Calculated properties

Task: estimate the PBE+U result for CuNiV2O7 (C2).
Answer: lattice constant a 7.803 Å, unit-cell parameter b 8.167 Å, lattice parameter c 10.28 Å and angle between the a and c axes of the conventional cell 110.3 deg

Q: What does r2SCAN+D3(BJ) give for C4N5S3 (P-1) (at 4.5 GPa)?
A: The lattice constant a is 3.911 Å, the unit-cell parameter b is 8.039 Å, the lattice parameter c is 9.430 Å, the crystallographic density D_x is 2.563 g/cm3 and the average nearest-neighbour interatomic distance is 1.424 Å.

Task: estimate the r²SCAN result for MoCo2Ti (I4/mmm) (at 10 GPa).
Answer: lattice constant a 3.743 Å, lattice parameter c 6.970 Å, crystallographic density D_x 8.898 g/cm3, average nearest-neighbour interatomic distance 2.557 Å, minimum first-shell distance around Co 2.557 Å and d_max from Co to its first coordination shell 2.647 Å

Q: What does HSE06 give for YTaN2O (Pmc21)?
A: The lattice constant a is 3.654 Å, the unit-cell parameter b is 6.139 Å, the lattice parameter c is 5.774 Å, the crystallographic density D_x is 8.048 g/cm3, the average nearest-neighbour interatomic distance is 2.023 Å and the minimum first-shell distance around N is 1.898 Å.

As measured, LiLa2NbO6 (P21/c) has a = 5.603, b = 5.763 Å (3.5 K, neutron powder diffraction, on the paper's own axes).
Q: What does HSE06 give for LiLa2NbO6 (P21/c) (-1.2% biaxial strain in the (001) plane)?
A: The lattice constant a is 5.533 Å, the unit-cell parameter b is 5.722 Å, the lattice parameter c is 9.720 Å, the crystallographic density D_x is 6.191 g/cm3, the average nearest-neighbour interatomic distance is 2.070 Å and the minimum first-shell distance around La is 2.363 Å.

Q: What does HSE06 give for Mg2Cd3S3Se2 (Imm2) (-1% uniaxial strain along [001])?
A: The lattice constant a is 4.197 Å, the unit-cell parameter b is 4.204 Å, the lattice parameter c is 29.02 Å, the crystallographic density D_x is 4.150 g/cm3, the average nearest-neighbour interatomic distance is 2.528 Å and the minimum first-shell distance around Cd is 2.553 Å.

Q: What does r²SCAN give for Sc4SnC2Se (P-6m2)?
A: The lattice constant a is 3.450 Å, the lattice parameter c is 13.56 Å, the crystallographic density D_x is 4.772 g/cm3 and the average nearest-neighbour interatomic distance is 2.485 Å.

Q: What does HSE06+D3 give for Sr2CaI6 (C2/m)?
A: The lattice constant a is 19.72 Å, the unit-cell parameter b is 4.702 Å, the lattice parameter c is 9.035 Å, the crystallographic density D_x is 3.923 g/cm3, the average nearest-neighbour interatomic distance is 3.213 Å and the angle between the a and c axes of the conventional cell is 99.32 deg.